{"compound": "LiPdSn2", "space_group": "Fm-3m", "system": "fixed LiPdGa2 cell", "method": "WC", "calculated band gap Eg [eV]": 0.00}
{"compound": "PbBr2", "system": "sheet", "method": "HSEsol", "calculated band gap Eg [eV]": 3.53}
{"compound": "In3BN4", "space_group": "P3m1", "method": "HSEsol", "calculated band gap Eg [eV]": 0.96}
{"compound": "hexagonal FeTe", "system": "Pnma starting geometry", "method": "LDA", "calculated band gap Eg [eV]": 0.00}
{"compound": "NiAs-type MgSe", "measured": "MgSe (zinc blende, F-43m): band gap 4.05 eV (300 K)", "method": "HSE06@PBE", "calculated band gap Eg [eV]": 3.39}
{"compound": "CoNi3Ge2Si2", "space_group": "Pm", "system": "+1% biaxial strain in the (001) plane", "method": "rev-vdW-DF2", "calculated band gap Eg [eV]": 0.00}
{"compound": "GeSi5N8", "space_group": "Pm", "system": "+1.6% (010) biaxial strain", "method": "HSE06@PBE", "calculated band gap Eg [eV]": 5.48}
{"compound": "CsPbBr2I", "space_group": "Amm2", "system": "+3% uniaxial strain along [100]", "method": "HSE06@PBE", "calculated band gap Eg [eV]": 1.99}
{"compound": "MgCd2Zn2Te5", "space_group": "C2/m", "method": "GGA-PBE", "calculated band gap Eg [eV]": 0.00}
{"compound": "Ba2ZrTiO6", "space_group": "Fm-3m", "measured": "Ba2ZrTiO6 (alloy, Pm-3m): band gap 3.3 eV (diffuse reflectance)", "method": "HSE", "calculated band gap Eg [eV]": 3.91}
{"compound": "rock-salt GaN", "measured": "GaN (P63mc): band gap 3.45 eV (298 K, direct)", "method": "GGA-PBE", "calculated band gap Eg [eV]": 0.23}
{"compound": "Sc2PtPdBi2", "space_group": "R3m", "method": "GGA-PBE", "calculated band gap Eg [eV]": 0.00}
{"compound": "Pb6S3SeTe2", "space_group": "C2/m", "method": "HSE03", "calculated band gap Eg [eV]": 0.85}
{"compound": "CSi11", "space_group": "P3m1", "method": "LDA", "calculated band gap Eg [eV]": 0.00}
{"compound": "GeSnS2Se2", "system": "2D form", "method": "GGA-PBEsol", "calculated band gap Eg [eV]": 0.37}
{"compound": "WMoGe2Si2", "space_group": "Cm", "method": "r²SCAN", "calculated band gap Eg [eV]": 0.00}